Simulation summary

Compound & Space group & System & Method & Remark & Result & measured \\
\hline
α-K2Hg3Sn2S8 & - & structure relaxed with r2SCAN+rVV10 & HSE06 with spin-orbit coupling & - & calculated smallest direct gap 2.89 eV & - \\
zircon-type GdVO4 & - & - & r²SCAN0 & - & m_spin(Gd) 6.92 μB & - \\
K3Cr2P3S12 & P21/c & - & HSE06+D3 & it relaxed far from the starting structure & calculated energy band gap 3.10 eV & - \\
monazite SmPO4 & - & - & HSEsol & - & average volume per atom 11.6 A^3/atom & volume 11.85 Å³/atom (diffraction) \\
orpiment (As2S3) & - & - & MACE-MPA-0 (a learned potential that was trained on PBE), at its own relaxed structure and not DFT's & - & average volume per atom 28.0 A^3/atom & volume 23.38 Å³/atom (diffraction) \\
cooperite (PtS) & - & - & PBEsol & - & unit-cell edge length a 3.477 Å; c 6.069 Å & a = 3.47, c = 6.11 Å (X-ray powder diffraction) \\
Ni3P & I-4 & - & revPBE+D3 & - & bulk elastic modulus 220 GPa & bulk modulus 195 GPa (295 K, synchrotron XRD in a diamond anvil cell with neon) \\
rock-salt PbSe & Fm-3m & - & LDA & - & transverse optical phonon frequency at the Γ point 56.0 1/cm & zone-centre TO phonon 44 cm⁻¹ (NaCl type, 77 K) \\
B2 IrAl & - & - & HSEsol & - & formation energy -1.17 eV per atom & formation enthalpy -185 kJ/mol, or -0.961 eV per atom (give or take 0.018, by direct synthesis calorimetry) \\
calcite-type ZnCO3 & - & - & HSE06+D3 & - & effective isotropic shear modulus μ 59.5 GPa; Young's modulus (isotropic average) 156 GPa; effective isotropic Poisson ratio 0.311; C11 275 GPa; C12 122 GPa; C13 84.8 GPa & - \\
K2Mo2O7 & P-1 & - & BLYP & - & unit-cell edge length a 7.157 Å; length of lattice vector b 7.520 Å; c 7.861 Å; α 80.79 deg; unit-cell angle β 69.55 deg; angle between the a and b axes 85.61 deg & - \\
spinel CdFe2O4 & - & - & vdW-DF2 & in its own antiferromagnetic order & magnetic moment 0.00 Bohr magnetons per atom & - \\
BaGd2ZnO5 & Pnma & - & HSEsol & - & formation energy -3.01 eV per atom & - \\
CuAl2O4 spinel & - & - & LAK & - & formation energy -2.54 eV per atom & formation enthalpy -1824 kJ/mol, or -2.701 eV/atom (powder, DSC of the reaction with CO) \\
chalcopyrite MgSiP2 & I-42d & - & PBE+D3 & - & calculated energy band gap 1.23 eV & band gap 2.34 eV (chalcopyrite, UV-vis-NIR transmittance) \\
cryolite-type K3YF6 & P21/c & - & HSE06+D3 & without LO-TO splitting & highest Γ-point phonon frequency 473 1/cm & - \\